DFT results

According to LC-ωPBE, orthorhombic NaAsSe2 (Pbca) (structure from r2SCAN with the rVV10 vdW correction) has a calculated band gap of 5.89 eV. Measurements on NaAsSe2 (Pc) find a band gap of 1.75 eV (powder, optical absorption edge). According to PBE0, defect chalcopyrite CdGa2S4 (I-4) has a calculated band gap of 3.95 eV. In experiments on it, the band gap is 3.44 eV (298 K, direct; nature of gap disputed, absorption).